Computed values

DD-r2SCANH gives triclinic TeSe$_3$O [P1, triclinic] ((001) in-plane biaxial strain of -1.5%) a calculated band gap of 1.6 eV.
DD-r2SCANH predicts that triclinic C$_{11}$H$_{17}$NO$_3$ [P1, triclinic] (ε_[001] = +0.75%, uniaxial) has a calculated band gap of 7.8 eV.
GW (G0W0 from HSE06) predicts that Ag2MgSnS4 [Ama2] has a calculated band gap of 1.6 eV.
PBEsol predicts that trigonal PbGeSi [P$\bar{3}$m1, trigonal] (at the lattice parameters of SnGeSi) has a calculated band gap of 0.0 eV.
PBEsol+DMFT gives CrFe2ZnN [P4/mmm] a calculated band gap of 0.0 eV.
HSE06 predicts that β-CuCNS [R3m, rhombohedral] ((10$\bar{1}$0) in-plane biaxial strain of -1%) has a calculated band gap of 3.5 eV. As measured, unstrained CuCNS (beta, hexagonal (rhombohedral), R3m) has a band gap of 3.6 eV (powder, UV-visible absorption).
PBEsol gives Mn4P3 [C2/m] (at 6 GPa) a calculated band gap of 0.0 eV.
r2SCAN gives CaBi2HfO6 [R3] (at 8 GPa) a calculated band gap of 3.5 eV.
r2SCAN gives rhombohedral Al$_{12}$NiCu [R$\bar{3}$, rhombohedral] (-1.5% [11$\bar{2}$0] uniaxial strain, lateral dimensions fixed) a calculated band gap of 0.0 eV.
HSE06 gives monoclinic RuKO$_3$ [P2$_1$/c, monoclinic] ((001) in-plane biaxial strain of +1%, no out-of-plane cell relaxation) (remark: doubtful: two programs disagree under PBEsol) a calculated band gap of 2.3 eV.
SG4 gives monoclinic Mo$_6$W [C2/m, monoclinic] a calculated band gap of 0.0 eV.
HSE06+D3 predicts that InAlCl6 [C2] (+1% uniaxial strain along [100]) has a calculated band gap of 5.3 eV.